Computed values

Q: What does r²SCAN give for a copper substitutional on cobalt (Cu$_{Co}$) in manganese cobalt germanide MnCo$_2$Ge in Fm-3m (1 in every 16 substituted)?
A: The DOS near E$_F$ (about ±0.4 eV) is 0.311 states/eV per atom, the degree of spin polarisation around E$_F$ is 61.44 %, the net magnetic moment of the simulation cell (spin only) is 42.03 Bohr magnetons and the largest atomic spin magnetic moment is 3.363 Bohr magnetons.

Task: estimate the HSE result for a (110)-oriented surface of tantalum osmium antimonide TaOsSb in F-43m (10.9 Å slab).
Answer: computed minimum direct band gap 0.468 eV

Q: What does GGA-PBEsol give for a (0001)-oriented surface of palladium gold tin antimonide Pd$_3$AuSn$_2$Sb$_6$ in R-3 (7.5 Å slab) (remark: doubtful: the k-mesh, or the interpolation on it, may be too coarse)?
A: The workfunction is 4.59 eV.

Task: estimate the r²SCAN result for the cesium lithium cadmium telluride CsLiCdTe$_2$ in I-4m2.
Answer: atomic volume 34.5 Å3/atom

Task: estimate the GGA-PBEsol result for the neutral nitrogen vacancy (V$_{N}$) (next to 1 Cr, 4 Mo and 1 Nb) in niobium molybdenum chromium nitride NbMoCr$_2$N$_2$ in P4mm (pure-element reservoirs, 24-atom supercell).
Answer: formation energy 1.08 eV

Q: What does r²SCAN give for a gallium substitutional on germanium (Ga$_{Ge}$) (site 1 of 3) in strontium palladium nickel germanide Sr$_2$PdNi$_3$Ge$_4$ in C222 (1 in every 12 substituted)?
A: The substitution energy E$_{sub}$ is 0.05 eV.

Task: estimate the GGA-PBEsol result for a gallium substitutional on aluminum (Ga$_{Al}$) in aluminum tantalum carbide AlTaC$_2$ in P3m1 (1 in every 9 substituted).
Answer: substitution energy E$_{sub}$ 1.69 eV

Q: What does HSE give for Pt17AuAg9 in I4mm?
A: The DOS near E$_F$ (about ±0.4 eV) is 0.693 states/eV per atom.

Q: What does GGA-PBEsol give for the Sr-Pd-Zn-Ga compound Sr$_2$Pd$_3$ZnGa$_4$ in P-4m2?
A: The DOS near E$_F$ (about ±0.4 eV) is 0.510 states/eV per atom.

Q: What does AM05 give for a (11-20)-oriented surface of Mn-Cu-Ga compound MnCuGa in P-6m2 (10.2 Å slab)?
A: The workfunction is 4.40 eV.

Task: estimate the LAK result for the Mg-Ni compound Mg$_5$Ni in P-62m.
Answer: DOS near E$_F$ (about ±0.4 eV) 0.425 states/eV per atom

Task: estimate the r²SCAN result for a zirconium substitutional on hafnium (Zr$_{Hf}$) in Heusler HfNi$_2$Al (1 in every 8 substituted).
Answer: lattice constant a 6.047 Å, average distance from the dopant site to its 8 nearest neighbors 2.635 Å and relative change in volume per atom 0.262 %

Task: estimate the LDA result for the neutral tantalum vacancy (V$_{Ta}$) in 6H-Ba$_3$SrTa$_2$O$_9$ (supercell of 30 atoms) (remark: doubtful: the cell, or its vacuum, may be too small for this result).
Answer: net magnetic moment of the simulation cell (spin only) 1.001 Bohr magnetons and largest atomic spin magnetic moment 0.369 Bohr magnetons

Q: What does r2SCAN+rVV10 give for 2H-CdI2 in P-3m1?
A: The atomic volume is 36.0 Å3/atom.
In the lab, CdI2 (P3m1) shows a volume of 35.47 Å³/atom (diffraction).

Task: estimate the GGA-PBEsol result for a (110)-oriented slab of Sr-Ca-Al compound SrCa$_2$Al (thickness t ≈ 8 Å (ordered-cell indices)).
Answer: workfunction 2.95 eV

Q: What does HSE12s give for the (010) surface of PdAg4Sn in C2/m (6.4 Å film)?
A: The DOS near E$_F$ (about ±0.2 eV) is 0.312 states/eV per atom.

Task: estimate the GAM result for the (010) surface of HgIn2PbCl4 in C2/m (10.8 Å film) (remark: doubtful: it includes the strain energy of another functional's geometry).
Answer: E$_{surf}$ 0.16 J/m²

Q: What does HISS give for the (10-11) surface of Pd2Te3 in R-3c (8.6 Å film) (remark: doubtful: it includes the strain energy of another functional's geometry)?
A: The E$_{surf}$ is 0.48 J/m².

Task: estimate the optB88-vdW result for Cu$_3$Ga$_3$Se$_2$Te$_4$ in Cc.
Answer: computed energy gap between occupied and unoccupied states 0.179 eV

Task: estimate the r²SCAN result for a (001)-oriented surface of Sr-Au-Sn compound Sr$_3$Au$_2$Sn$_2$ in C2/m (22.7 Å slab).
Answer: DOS near E$_F$ (about ±0.2 eV) 0.653 states/eV per atom

Q: What does r²SCAN give for Au substituting for Be (site 1 of 3) in Be3Zn3SeTe5 in P3m1 (1 in 9)?
A: The computed largest gap near E$_F$ is 1.421 eV and the computed energy gap between occupied and unoccupied states is 0.000 eV.

Task: estimate the HSE result for the (010) surface of Mn2Ag2AlS6 in C2/m (15.2 Å film).
Answer: DOS near E$_F$ (about ±0.2 eV) 0.121 states/eV per atom, degree of spin polarisation around E$_F$ 100 % and largest atomic spin magnetic moment 3.675 Bohr magnetons

Q: What does WC give for a (100)-oriented surface of Lu-Au compound LuAu$_3$ in Pmmn (7.4 Å slab) (remark: doubtful)?
A: The DOS near E$_F$ (about ±0.2 eV) is 0.355 states/eV per atom.

Q: What does r²SCAN give for a tungsten substitutional on titanium (W$_{Ti}$) in baddeleyite-type titania (1 in every 8 substituted) (remark: doubtful)?
A: The largest atomic spin magnetic moment is 0.680 Bohr magnetons.